DFT results

Compound & Symmetry & Case & Theory & Remark & Result & experiment \\
\hline
MnPS$_3$ & C2/m & - & RPBE & not the ground state & highest spin moment of any atom 4.193 μB & ordered moment = 4.43 μB (for Mn, by neutron diffraction) \\
ZnTe & F-43m & -0.8% uniaxial strain along [001] & GLLB-SC & - & computed direct gap E$_g$,dir 1.738 eV & unstrained ZnTe (F-43m): band gap = 2.39 eV (2 K) \\
K$_2$SeBr$_6$ & Fm-3m & +1% biaxial (001) strain at constant perpendicular cell length & PBEsol & - & average nearest-neighbor distance 2.815 Å; shortest center-to-vertex distance in the Se coordination polyhedron 2.567 Å; longest center-to-vertex distance in the Se coordination polyhedron 2.569 Å & - \\
MoMn$_5$Ir$_2$ & Amm2 & under biaxial strain of -1.6% in the (010) plane & MACE-MPA-0 (machine-learned potential) & - & elastic strain energy 5.599 meV atom⁻¹; mean in-plane stress (negative in compression) -4.595 GPa & - \\
Li$_3$Co$_2$AgO$_6$ & C2/m & - & PBEsol & doubtful & DOS within ~0.4 eV of E$_F$ 0.536 states/eV per atom; spin polarization P close to the Fermi level -13.09 % & - \\
Bi$_4$AsO$_4$Br & C2/m & under biaxial strain of -1% in the (001) plane & PBE & - & atomic volume 20 Å3/atom & - \\
Mg$_2$GeSiN$_4$ & Pc & sheared by +3% between the [100] and [010] axes & LDA & - & effective mass of electrons 0.31 m₀ & - \\
cubic SrHfO3 & Pm-3m & - & MACE-MPA-0 (machine-learned potential) & - & lowest optical-branch frequency at the BZ center (negative for an imaginary mode) -33.09 1/cm & - \\